When wurtzite zinc(II) selenide (P6_3mc) is calculated with HSE03, the theoretical direct band gap is 2.353 eV. Experimentally, it has a band gap of 2.87 eV (single crystal, 15 K, optical transmission).
When pyrochlore Lu2Ti2O7 (Fd-3m) (-2% biaxial strain in the (001) plane) is calculated with DFT (PBE), the theoretical direct band gap is 2.368 eV.
We ran HSE06@PBE on Ga3Al3P5As (Pmm2) and found that its theoretical direct band gap is 2.220 eV.
We ran optB88-vdW on SbI3Cl8 (P-1) and found that its theoretical direct band gap is 0.907 eV.
We ran HSEsol on PbFCl-type lanthanum oxyiodide (P4/nmm) and found that its theoretical direct band gap is 4.748 eV. As measured, LaOI (P4/nmm) has a band gap of 4.82 eV (powder, diffuse reflectance).
When Ag2ClI (P4mm) is calculated with PBEsol0, the theoretical direct band gap is 2.794 eV.
When tetragonal perovskite PTO (under biaxial strain of -1% in the (110) plane) is calculated with GW (G0W0 from PBE), the theoretical direct band gap is 3.855 eV.
When BaSrHf2O6 (P4/mmm) (uniaxially strained by +1% along [001], zero transverse strain) is calculated with DFT (PBE), the theoretical direct band gap is 3.902 eV.
We ran HSE06@PBE on spinel cadmium thioaluminate and found that its theoretical direct band gap is 3.517 eV. Measurements on CdAl2S4 (tetragonal, I-4) find a band gap of 4.2 eV (approximate).
When Cd2As2O7 (C2/m) (on the lattice of Cu2As2O7) is calculated with hybrid DFT (HSE06), the theoretical direct band gap is 3.389 eV.
We ran GFN1-xTB (tight binding) on α-silicon nitride (under biaxial strain of -0.5% in the (0001) plane) and found that its theoretical direct band gap is 5.280 eV. Experimentally, unstrained Si3N4 (P31c) has an optical gap of 5.6 eV (powder, diffuse reflectance edge).
When CsH2SbO4 (P21) (-0.75% biaxial strain in the (001) plane) is calculated with HSE06@PBE, the theoretical direct band gap is 4.593 eV.
When In2GaAl2P5 (R3m) (uniaxial strain ∥ [1-100]: +2.4%) is calculated with hybrid DFT (HSE06), the theoretical direct band gap is 1.821 eV.
We ran hybrid DFT (HSE06) on ZrPtGe (F-43m) and found that its theoretical direct band gap is 2.424 eV.
When ScInN2 (P4/mmm) (uniaxial strain ∥ [001]: +1%) is calculated with PBE+D3(BJ)-ATM, the theoretical direct band gap is 0.825 eV.
When rhombohedral perovskite potassium niobium oxide (uniaxial strain ∥ [11-20]: +2%) is calculated with HSE06@PBE, the theoretical direct band gap is 4.793 eV.